Ag6Cd3As4Se9S3 (space group R3) | HSE06 | computed E_gap: 1.6 eV
WMo2Se2S4 (space group P3m1) | HSE06+D3 | computed E_gap: 1.2 eV
Cs4Pd (space group P-6m2) | r²SCAN+rVV10 | computed E_gap: 0.0 eV
Cu2O (space group Pn-3m) | an optimally tuned hybrid with spin-orbit coupling | computed E_gap: 2.1 eV; vs experiment: band gap 2.17 eV (0 K)
InSi2P (space group Pca2_1) | r²SCAN+rVV10 | computed E_gap: 1.1 eV
VF3 (space group Cmcm) | HSE06 | computed E_gap: 3.1 eV
MoO3 (space group P31c), start: r²SCAN | GW (G0W0 from r²SCAN) | computed E_gap: 4.2 eV; vs experiment: MoO3 (orthorhombic alpha-MoO3, Pnma): band gap 3.2 eV
Si3N4 (space group P2/m) | HSE06 | computed E_gap: 5.0 eV; vs experiment: Si3N4 (amorphous): band gap 5.0 eV (stoichiometric)
Ra4Re6O19 (space group I23) | HSE06 | computed E_gap: 0.0 eV
K3NaMg2Ge2O8 (space group Pca2_1) | HSE06 | computed E_gap: 5.5 eV
RbZn2InO4 (space group R-3m) | HSE06 | computed E_gap: 3.0 eV
RbBaP (space group P63/mmc) | HSE06 | computed E_gap: 1.3 eV
Pa3Rh3Sb4 (space group I-43d) | r2SCAN | computed E_gap: 0.5 eV
GaAl2N3 (space group Cmc2_1) | r2SCAN | computed E_gap: 4.0 eV; vs experiment: GaAl2N3 (alloy, P63mc): band gap 4.87 eV (film, optical transmittance and reflectance)
BaAs2O6 (space group P-31m) | DD-RSH-CAM with spin-orbit coupling | computed E_gap: 7.5 eV
BaEr2PtO5 (space group Pnma) | HSE06 (remark: 4f levels left out) | computed E_gap: 4.1 eV
CaY2O4 (space group Fd-3m) | DD-RSH-CAM with spin-orbit coupling | computed E_gap: 7.4 eV
KHgAuSnTe4 (space group C2) | DD-RSH-CAM with spin-orbit coupling | computed E_gap: 1.6 eV
LiTi4Ru6SnSb3 (space group R3m) | G0W0 with spin-orbit coupling | computed E_gap: 0.6 eV
LuYN2 (space group R-3m) | r2SCAN | computed E_gap: 0.4 eV
CsMgBr3 (space group Pm-3m) | r2SCAN | computed E_gap: 3.4 eV
Pt2Ga2O7 (space group C2/m) | HSE06 | computed E_gap: 2.8 eV
Cs2AgIn2GaTe6 (space group C2/c) | HSE06 | computed E_gap: 2.0 eV
SmHfZr4GeNbO16 (space group P222_1) | an optimally tuned hybrid (remark: 4f levels left out) | computed E_gap: 5.9 eV